Formula  Space group  System  Functional  Remark  Result  measured
In3Ga2BSb6  P3m1  -  PET-OMAD-S (machine-learned potential)  -  formation energy 0.1 eV per atom  -
orthorhombic Pb2Cd2SeTe3  Amm2  -  MACE-MPA-0 (machine-learned potential)  -  volume 41 Å³ per atom  -
InZr2N MAX phase  -  +1.6% biaxial strain in the (0001) plane  r2SCAN+rVV10  -  calculated band gap 0.0 eV  -
orthorhombic TaMoIrRh intermetallic  Pmmm  -  GGA-PBEsol  -  elastic Debye temperature 398.4 K  -
cubic Na3SbSe4  I-43m  at 4.5 GPa  GGA-PBEsol  -  lowest optical phonon at the zone centre (negative if imaginary) 68.33 cm⁻¹; birefringence (extraordinary less ordinary index) 0.000  -
tetragonal Ba2HFBr2  P-4m2  -  GGA-PBEsol  -  mean electron effective mass 0.51 electron masses  -
orthorhombic Nb3Ru5Ni4 intermetallic  Pmmm  -  HSE  -  formation energy -0.3 eV per atom  -
RbNaZnS2  C2/c  -  GGA-PBEsol  -  volume 25 Å³ per atom  -
tetragonal Y3ZrRh4 intermetallic  P4/mmm  -  PET-OMAD-S (machine-learned potential)  -  volume 19 Å³ per atom  -
monoclinic HfH2S2  C2/m  -  rev-vdW-DF2  -  bulk modulus 19 GPa  -
tetragonal Cr2Rh3 intermetallic  I4/mmm  -  LDA  -  density of states within about 0.2 eV of the Fermi level 1.012 states/eV per atom  -
monoclinic TaWMo3 intermetallic  Cm  -3.6% biaxial strain in the (001) plane  r²SCAN  -  density of states within about 0.2 eV of the Fermi level 0.444 states/eV per atom; energy relative to the unstrained cell 52.77 meV/atom; mean in-plane stress, positive in tension -14.33 GPa  -
SrIr2In9  P6/mmm  -  LDA  -  density of states within about 0.4 eV of the Fermi level 0.326 states/eV per atom  -
monoclinic C13H10N4O5  C2  -  SevenNet-l3i5+D3(BJ) (machine-learned potential)  -  formation energy -0.2 eV per atom  -
trigonal Cu4Ni5Ge2Sb  P3m1  -  LDA  -  density of states within about 0.4 eV of the Fermi level 0.505 states/eV per atom  -
CaY2Au2AgIn3  Cm  -  HISS  -  density of states within about 0.4 eV of the Fermi level 0.358 states/eV per atom  -
rhombohedral ZnBaGe2O6  R-3  on the lattice of SrZnGe2O6  GGA-PBEsol  -  elastic constant C13 73.71 GPa; elastic constant C33 247.8 GPa; elastic constant C44 29.46 GPa; Poisson's ratio (Hill average) 0.332; longitudinal speed of sound in a polycrystal 6.222 km/s; transverse speed of sound in a polycrystal 3.119 km/s  -
rhombohedral COS  R3m  at 3 GPa  optB88-vdW  without LO-TO splitting  highest zone-center phonon frequency 1949 cm⁻¹  COS (R3m): highest zone-centre phonon 2004 cm⁻¹ (film, 65 K, infrared transmission at normal incidence)
monoclinic hafnium tantalum tin selenide (HfTa2SnSe8)  P2/m  -  r2SCAN+rVV10  -  formation energy -0.9 eV per atom  -
Zr4N2O5  I4cm  -  optB88-vdW  -  calculated smallest direct gap 2.527 eV  -
cubic Pd7Cd intermetallic  Fm-3m  -  LDA  -  density of states within about 0.2 eV of the Fermi level 1.490 states/eV per atom  -
V3MnO8  Cm  -  HISS  -  largest spin moment on one atom 3.498 μB  -
orthorhombic tantalum nickel boride (TaNiB)  Cmcm  at 2 GPa  PBEsol+DMFT  -  largest lasting moment of a d shell in the paramagnet 0.067 μB; largest instantaneous moment of a d shell 1.043 μB; mass enhancement of the quasiparticles 1.194  -
monoclinic niobium tungsten selenide (NbWSe5)  P21/m  +2.4% biaxial strain in the (100) plane, other dimensions held  r2SCAN+rVV10  -  mean distance to the nearest neighbour 2.515 Å; shortest distance from W to its first shell of neighbours 2.512 Å; longest distance from W to its first shell of neighbours 2.833 Å  -